Calculated properties

formula; space group; theory; result; experiment
Rb2SrP2O7; C2/c; HSE; theoretical direct gap E_g^dir 6.59 eV; -
BaBeSiO₄; No. 159; HSE; theoretical direct gap E_g^dir 6.39 eV; -
ZnP₅S₃; No. 2; HSE; theoretical direct gap E_g^dir 1.70 eV; -
chalcopyrite ZnSiAs₂; No. 122; HSE; theoretical direct gap E_g^dir 1.75 eV; smallest direct gap 2.12 eV (300 K, reflectance spectra)
Rb₂NaGaSb₂; No. 72; HSE; theoretical direct gap E_g^dir 1.35 eV; -
Ba3P4; Fdd2; HSE; theoretical direct gap E_g^dir 1.09 eV; -
Na₃NbSbO₂(PO₄)₃; No. 9; HSE; "theoretical direct gap E_g^dir 3.91 eV; theoretical fundamental gap including spin–orbit effects 3.90 eV"; -
inverse spinel MgGa₂O₄; No. 74; HSE; theoretical direct gap E_g^dir 4.55 eV; -
LiBeF₃; No. 148; HSE; theoretical direct gap E_g^dir 10.06 eV; -
Li₂BaGeO₄; No. 152; r²SCAN; theoretical direct gap E_g^dir 4.60 eV; -
La₂GeI₂; No. 164; HSE06+D3; "theoretical direct gap E_g^dir 0.64 eV; D_calc 5.62 g/cc; ΔE vs. competing phases 0 meV per atom"; -
LiCuSnSe₃; No. 8; HSE; "theoretical direct gap E_g^dir 0.89 eV; D_calc 4.80 g/cc; ΔE vs. competing phases 6 meV per atom"; -
PdAu₂O₄; No. 83; GGA-PBEsol; theoretical direct gap E_g^dir 0.69 eV; -
CdB₂₁N₂₁; No. 174; HSE; theoretical direct gap E_g^dir 4.16 eV; -
RbInSi₂S₆; No. 140; HSE; theoretical direct gap E_g^dir 4.07 eV; -
LiLaSnSe4; Ama2; HSE; theoretical direct gap E_g^dir 2.51 eV; -
L-SbOF; -; HSE; theoretical direct gap E_g^dir 4.55 eV; -
LiBH₄; No. 9; HSE; theoretical direct gap E_g^dir 8.37 eV; -
CaIrInH6; F-43m; HSE; theoretical direct gap E_g^dir 1.16 eV; -
Na2ZnSe2; Ibam; HSE; theoretical direct gap E_g^dir 2.94 eV; band gap 2.9 eV (powder, diffuse reflectance)
SbF₃; No. 20; r²SCAN+rVV10; theoretical direct gap E_g^dir 5.23 eV; -
cubic perovskite CsMgF₃; -; HSE; theoretical direct gap E_g^dir 9.09 eV; -
CuAl₂SiP₃Se; No. 31; r²SCAN; theoretical direct gap E_g^dir 1.66 eV; -
RbNa8Ga3P6; Pnma; HSE; theoretical direct gap E_g^dir 1.64 eV; -